KGaSe<sub>2</sub> (space group #140), on the lattice of KGaPo2 by r²SCAN (remark: without LO-TO splitting) => top optical phonon 229 cm⁻¹
BaSrSe2O8 (space group R-3) by r²SCAN (remark: without LO-TO splitting) => top optical phonon 894 cm⁻¹
InGaAsSb (space group #11), on the lattice of InGaPSb by r²SCAN (remark: without LO-TO splitting) => top optical phonon 236 cm⁻¹
HfTaNbC3 (space group Imm2) by GGA-PBEsol (remark: without LO-TO splitting) => top optical phonon 649 cm⁻¹
NaAlH<sub>4</sub> (space group #63) by GAM (remark: without LO-TO splitting) => top optical phonon 1821 cm⁻¹ [lab value: NaAlH4 (I41/a): highest zone-centre phonon 1762 cm⁻¹ (Raman)]
KTaF<sub>6</sub> (space group #225) by PET-MAD-S 1.6+D3(BJ) (machine-learned potential) (remark: without LO-TO splitting) => top optical phonon 687 cm⁻¹
AlPS<sub>2</sub>Se<sub>2</sub> (space group #1) by GGA-PBEsol (remark: without LO-TO splitting) => top optical phonon 516 cm⁻¹
SiGe<sub>4</sub>C (space group #156), at 3 GPa by HSE (remark: without LO-TO splitting) => top optical phonon 676 cm⁻¹